Q: What does DFT-HSE06 give for wurtzite BeS?
A: The computed electronic band gap is 4.62 eV.
As measured, BeS (F-43m) has a band gap of 5.5 eV.

Task: estimate the RPBE result for a (010)-oriented surface of Cu₂RuLa₂ in Cmcm.
Answer: RPBE ΔE_ads(*N) -0.68 eV

Task: estimate the r2SCAN+U result for orthorhombic CaTiO3 in Pnma.
Answer: incompressibility 190 GPa
Experimentally, CaTiO3 (Pnma) has a bulk modulus of 175 GPa (ultrasonic interferometry).

Task: estimate the r2SCAN+U result for V₃Zn₄Mg₂₄CuO₃₂ in Immm (remark: the magnetic order is undecided).
Answer: maximum on-site magnetic moment 2.21 μB, net magnetization 0.04 T and FM stabilisation energy against the most favourable competing order -38 meV per magnetic atom

Q: What does DFT-HSE06 give for NaF2 in Pnnm?
A: The mean atomic volume is 14.0 Å³ per atom.

Task: estimate the the study of adsorption in HSE06 (starting from r2SCAN's structures) result for a (001)-oriented surface of Nb₃RbO₈ in P2₁/m (slab: large).
Answer: HSE06 adsorption energy of OH 2.44 eV

Q: What does r2SCAN+rVV10 give for Bi₃Sn₈Cu₉ in R3̄m?
A: The incompressibility is 84 GPa.

Task: estimate the optB86b-vdW result for GeSb₄Se₇ in P3̄m1.
Answer: total magnetic moment per atom 0.00 μB/atom

Q: What does r2SCAN+rVV10 give for Zr2Ga5Te2 in I4/mmm?
A: The ρ_calc is 7.10 g/cm³, the ΔE vs. competing phases is 56 meV per atom, the cohesive energy is 4.12 eV atom⁻¹ and the density of states at the Fermi level is 0.23 per eV per atom.

Task: estimate the r2SCAN+rVV10 result for BeZnS₂ in I4̄2d.
Answer: total magnetic moment per atom 0.00 μB/atom

Q: What does DFT-r2SCAN give for a (211)-oriented surface of Zn₄Ni in Im3̄m (spin polarisation off)?
A: The surface energy γ is 1.00 J m⁻².

Task: estimate the DFT-HSE06 result for Gd₁₆Si₇O₄₀As in P1.
Answer: computed Eg^SOC 2.30 eV